{"compound": "LaLuAl2O6", "space_group": "I-42m", "system": "at p = 1.5 GPa", "method": "PBE", "volume [Å³ per atom]": 10.6}
{"compound": "SiC", "space_group": "P3m1", "expt.": "SiC (R3m): volume 10.35 Å³/atom (diffraction)", "method": "rVV10", "volume [Å³ per atom]": 11.7}
{"compound": "WSSe", "space_group": "P-3m1", "method": "PET-OMAD-S+D3(BJ) (machine-learned potential)", "volume [Å³ per atom]": 17.7}
{"compound": "TaTi3Si4", "space_group": "Pmmm", "system": "(001) biaxial strain, ε = +3%", "method": "PBEsol", "volume [Å³ per atom]": 14.9}
{"compound": "TaInS2", "space_group": "P63/mmc", "method": "PET-MAD-S 1.6 (machine-learned potential)", "volume [Å³ per atom]": 20.9}
{"compound": "CoV2Se4", "space_group": "C2/m", "system": "ε_[100] = -1%, uniaxial", "method": "PBEsol", "volume [Å³ per atom]": 16.0}
{"compound": "PbS (lead sulfide)", "space_group": "P63mc", "expt.": "PbS (Fm-3m): volume 25.98 Å³/atom (200 K, diffraction)", "method": "rev-vdW-DF2", "volume [Å³ per atom]": 27.0}
{"compound": "Cs4TiGeCl12", "space_group": "R-3m", "system": "at p = 8 GPa", "method": "SevenNet-0 (machine-learned potential)", "volume [Å³ per atom]": 23.7}
{"compound": "NiAsSe", "space_group": "P213", "system": "at 4 GPa", "expt.": "NiAsSe (P213) at ambient pressure: volume 16.66 Å³/atom (diffraction)", "method": "rSCAN", "volume [Å³ per atom]": 16.0}
{"compound": "Zn2HfSnO6", "space_group": "R3", "system": "(11-20) biaxial strain, ε = +1.6%", "method": "PBEsol", "volume [Å³ per atom]": 11.6}
{"compound": "wurtzite copper(I) chloride", "space_group": "P63mc", "system": "ε_[1-100] = +0.8%, uniaxial", "expt.": "unstrained CuCl (P63mc): volume 21.25 Å³/atom (diffraction)", "method": "RPBE", "volume [Å³ per atom]": 21.5}
{"compound": "Ta3SeI7", "space_group": "P63mc", "system": "at p = 4 GPa", "method": "PET-MAD-S 1.6+D3(BJ) (machine-learned potential)", "volume [Å³ per atom]": 27.9}
{"compound": "ordered CdS0.75Se0.25", "space_group": "P3m1", "method": "PBEsol", "volume [Å³ per atom]": 25.5}
{"compound": "InAl5N6", "space_group": "P3m1", "method": "PET-OMat-S (machine-learned potential)", "volume [Å³ per atom]": 11.5}
{"compound": "Sr3CdIrO6", "space_group": "R-3c", "system": "(0001) biaxial strain, ε = -1.6%", "method": "MACE-MPA-0 (machine-learned potential)", "volume [Å³ per atom]": 14.5}
{"compound": "TlPbI3 (thallium lead iodide)", "space_group": "Cmcm", "expt.": "volume 40.81 Å³/atom (diffraction)", "method": "PET-MAD-S 1.6 (machine-learned potential)", "volume [Å³ per atom]": 42.2}
{"compound": "HfWC2", "space_group": "P3m1", "method": "PET-OMat-S (machine-learned potential)", "volume [Å³ per atom]": 14.1}
{"compound": "Fe7PtPd6", "space_group": "P4/mmm", "system": "(001) biaxial strain, ε = +0.75%", "method": "SevenNet-l3i5 (machine-learned potential)", "volume [Å³ per atom]": 14.2}
{"compound": "PbRu2SnO6", "space_group": "P4/mmm", "method": "r2SCAN", "remark": "doubtful", "volume [Å³ per atom]": 12.3}
{"compound": "Al2B3P5", "space_group": "R3m", "method": "PBEsol", "volume [Å³ per atom]": 14.9}
{"compound": "PtAgAu2", "space_group": "P2/m", "method": "MACE-MPA-0 (machine-learned potential)", "volume [Å³ per atom]": 17.3}
{"compound": "Ni2Cu3Al", "space_group": "Pm", "system": "(001) biaxial strain, ε = -2.4%", "method": "EAM (force field)", "volume [Å³ per atom]": 11.8}
{"compound": "NiCu4Al7", "space_group": "Pmmm", "method": "MACE-MPA-0 (machine-learned potential)", "volume [Å³ per atom]": 15.8}
{"compound": "ordered MoS0.25Se1.75", "space_group": "Pm", "system": "ε_[100] = +2.4%, uniaxial", "method": "rev-vdW-DF2", "volume [Å³ per atom]": 21.0}